First-principles data

Crystal & Symmetry & observed & Functional & Remark & Net magnetic moment [μB/atom] \\
\hline
cubic Ca-Pt-Ga compound Ca4PtGa12 & #229 & - & DFT-r2SCAN & - & 0.0 \\
α-NF3 & Pnma & - & rev-vdW-DF2 & - & 0.0 \\
GaAl4Sb5 & Imm2 & - & r²SCAN+rVV10 & - & 0.0 \\
zircon-type GeO4Th & - & - & DFT-r2SCAN & - & 0.0 \\
tetragonal V-W-Re compound V2WRe & #131 & - & DFT-r2SCAN & - & 0.0 \\
monoclinic Ca-Sm-Rh compound Ca5Sm2Rh & #11 & - & DFT-PBEsol & 4f moments left out & 0.0 \\
hexagonal magnesium indium germanide (Mg3In3Ge2) & #193 & - & DFT-r2SCAN & - & 0.0 \\
rhombohedral iron iridium oxide (FeIr3O6) & #146 & - & r²SCAN+U & - & 0.0 \\
cubic Ta-Co compound Ta4Co25 & #217 & - & DFT-r2SCAN & - & 1.4 \\
rhombohedral magnesium tantalum vanadium oxide (Mg2TaVO6) & #146 & - & r²SCAN+U & - & 0.0 \\
trigonal lanthanum aluminum iodide (La2AlI3) & #164 & - & DFT-PBEsol & - & 0.0 \\
orthorhombic barium chromium oxide (BaCr2O4) & #59 & - & r²SCAN+U & - & 0.0 \\
orthorhombic indium nitride (InN) & #55 & - & DFT-r2SCAN & - & 0.0 \\
cubic scandium indium sulfide (Sc2InS4) & #227 & - & DFT-r2SCAN & - & 0.0 \\
hexagonal scandium tantalum manganese carbide (Sc2TaMnC4) & #194 & - & DFT-r2SCAN & - & 0.0 \\
Ge2WO6 & P42/mnm & - & r²SCAN+U & - & 0.0 \\
rhombohedral ScSiTe3 & #148 & - & DFT-HSE06 & - & 0.0 \\
orthorhombic manganese cobalt boride (MnCoB2) & #26 & Co0.5Mn0.5B (alloy, Pnma): saturation moment per atom 0.4245 μB (VSM) & DFT-r2SCAN & - & 0.6 \\
CsInBiSb3 & Pnma & - & r²SCAN+rVV10 & - & 0.0 \\
Pd3CuZn5 & I4mm & - & DFT-r2SCAN & - & 0.0 \\
alpha-Bi2O2(SeO3) & Aem2 & - & r²SCAN+rVV10 & - & 0.0 \\
triclinic strontium nickel cobalt oxide (SrNi7Co6O18) & #2 & - & r²SCAN+U & - & 0.0 \\
tetragonal V-Ga-Al compound V2GaAl5 & #123 & - & DFT-r2SCAN & - & 0.0 \\
La7Te8 & Fm-3m & - & r²SCAN+rVV10 & - & 0.0 \\
tetragonal beryllium cadmium tin arsenide (BeCdSn2As4) & #121 & - & HSE06+D3 & - & 0.0 \\
cubic cadmium telluride (CdTe3) & #229 & - & r²SCAN+rVV10 & - & 0.0 \\
monoclinic scandium hafnium nitride (ScHf5N5) & #12 & - & DFT-r2SCAN & - & 0.0 \\
chalcopyrite ZnGeSb2 & I-42d & - & DFT-HSE06 & - & 0.0 \\
rhombohedral rubidium yttrium bismuth telluride (RbY4BiTe4) & #160 & - & r²SCAN+rVV10 & - & 0.0 \\
rhombohedral lithium platinum aluminum oxide (Li2PtAl3O6) & #166 & - & DFT-PBEsol & - & 0.0 \\
monoclinic Pt2S2Se2Th & #15 & - & r²SCAN+rVV10 & - & 0.0 \\
monoclinic zirconium molybdenum germanide (Zr2Mo3Ge4) & #14 & - & DFT-r2SCAN & - & 0.0 \\